We ran DFT-HSE06 on a sheet of ReTe2 and found that its theoretical widest gap near the Fermi level is 1.502 eV and its theoretical gap between filled and empty levels is 1.502 eV.
We ran LMBJ on the point defect Vac_Te^0 (site 1 of 5) in ordered Mg0.8Cd0.2Te (R3m, #160) (30-atom simulation cell) and found that its theoretical widest gap near the Fermi level is 1.984 eV and its theoretical gap between filled and empty levels is 1.984 eV.
We ran PBE0+SOC on Sr2HfPtO6 (C2/m, #12) and found that its theoretical widest gap near the Fermi level is 4.285 eV and its theoretical gap between filled and empty levels is 4.285 eV.
We ran r2SCAN+rVV10 on Cu2Ga2S3Te (C2, #5) and found that its theoretical widest gap near the Fermi level is 1.000 eV and its theoretical gap between filled and empty levels is 1.000 eV.
When the point defect Se_As in In4P2AsSb (I-4, #82) (substitution level 1/5) is calculated with DFT-HSE06, the theoretical widest gap near the Fermi level is 0.599 eV and the theoretical gap between filled and empty levels is 0.000 eV.
We ran HLE17 on a sheet of BiInSb2Te6 and found that its theoretical widest gap near the Fermi level is 0.599 eV and its theoretical gap between filled and empty levels is 0.599 eV.
We ran DFT-PBEsol on a neutral O vacancy (site 2 of 4) in NaLaTi2O6 (Pmn21) (40-atom cell) (remark: doubtful: the moment doesn't fit the electron count, so bands are partly filled on this k-mesh) and found that its theoretical widest gap near the Fermi level is 2.225 eV and its theoretical gap between filled and empty levels is 0.000 eV.
When AlBrI2 (Cm, #8) is calculated with HSE06+D3, the theoretical widest gap near the Fermi level is 3.333 eV and the theoretical gap between filled and empty levels is 3.333 eV.
We ran DFT-HSE06 on a neutral Zn-on-Cd antisite (4-fold site) in Cd3ZnSn2O8 (Imm2) (28-atom cell) and found that its theoretical widest gap near the Fermi level is 2.019 eV and its theoretical gap between filled and empty levels is 2.019 eV.
When the point defect Sb_Mg in wurtzite-derived Mg2PN3 (12.5% Sb doping) is calculated with DD-RSH-CAM, the theoretical widest gap near the Fermi level is 2.346 eV, the theoretical gap between filled and empty levels is 2.346 eV, the net spin moment of the cell is 1 μB and the largest spin moment on one atom is 0.171 μB. Experiment gives undoped Mg2PN3 (Cmc21) an optical gap of 5.0 eV (at an unstated temperature, by diffuse reflectance spectroscopy).
We ran N12-SX on the point defect Vac_S^0 (site 4 of 4) in ZrSnPt2S8 (P-3m1, #164) (36-atom simulation cell) and found that its theoretical widest gap near the Fermi level is 0.728 eV and its theoretical gap between filled and empty levels is 0.728 eV.
We ran DFT-PBEsol on GaAl4B3P8 (Cm, #8) and found that its theoretical widest gap near the Fermi level is 0.569 eV and its theoretical gap between filled and empty levels is 0.569 eV.